DFT results

| Compound | Space group | Case | Method | Remark | Result | expt. |
|---|---|---|---|---|---|---|
| Mn2AlO4 | Imma | +1.5% biaxial strain in the (001) plane, other dimensions held | DFT (PBE) | doubtful | mean density of states in a window of roughly ±0.4 eV centred on EF 0.345 states/eV per atom | - |
| orthorhombic ordered Sc0.75Al0.25N | Cmmm, #65 | -1.6% biaxial strain in the (001) plane | DFT (PBEsol) | - | longest Sc bond length in the first coordination shell 2.230 Å; relative change in the (001) interplanar spacing 0.822 % | - |
| trigonal RhAl | P3m1, #156 | - | DFT-LDA | - | mean density of states in a window of roughly ±0.2 eV centred on EF 0.608 states/eV per atom | - |
| monoclinic Ta2Cl | C2/m, #12 | - | DFT (PBEsol) | - | mean density of states in a window of roughly ±0.2 eV centred on EF 0.618 states/eV per atom; mean Fermi velocity ⟨vF⟩ 4.337 10⁵ m/s | - |
| MoSn3S8 | R-3m | - | DFT (PBEsol) | doubtful: it includes the strain energy of another functional's geometry | formation enthalpy -0.41 eV/atom | - |
| Nb6AlSb | Pm-3 | +1% uniaxial strain along [111] | DFT (PBE) | - | computed VBM–CBM gap 0.00 eV | - |
| WMoSe3Te | - | sheet, +1.5% uniaxial strain in its plane, at right angles to a shortest lattice vector | RPBE | - | effective mass of electrons 0.46 mₑ | - |
| orthorhombic PtNiSi2 | Pmn21, #31 | - | DFT (PBEsol) | - | mean atomic volume 13.4 Å³/atom | - |
| hexagonal Na2Mn3TaO8 | P63mc, #186 | - | r2SCAN meta-GGA | - | maximum site-projected spin moment 3.810 Bohr magnetons | - |
| BeSO4 | I-4 | - | DFT (PBE) | without LO-TO splitting | top zone-centre optical mode 1072 1/cm | - |
| ZrO2 | P42/nmc | - | PET-OMAD-S (machine-learned potential) | - | mean atomic volume 11.1 Å³/atom | volume = 11.16 Å³/atom (diffraction) |
| TiNbRu2 | P4/mmm | - | DFT (PBEsol) | - | density 9.614 g cm⁻³; mean NN distance 2.679 Å; a-axis length 4.377 Å; lattice constant c 3.092 Å; average Ti-site bond length (14 nearest neighbors) 2.857 Å | - |
| orthorhombic LiLaVAs2 | Pmmm, #47 | +1.2% biaxial strain in the (100) plane | PET-OMat-S (machine-learned potential) | - | mean atomic volume 20.1 Å³/atom | - |
| orthorhombic H2SeO4 | P212121, #19 | +1% uniaxial strain along [010] | DFT-LDA | doubtful | directionally averaged hole effective mass (harmonic mean) 4.365 mₑ | - |
| PbHgSe2 | R3m | on the lattice of PbHgTe2 | HSE06@PBE | - | computed direct band gap 0.751 eV | - |
| 4H-SiC | - | at 12 GPa, started as P63mc (form 1) | PW91 | - | relative permittivity εr (electronic contribution, averaged over directions) 6.928 | SiC (4H, P63mc) at ambient pressure: electronic permittivity = 6.78 (along c) |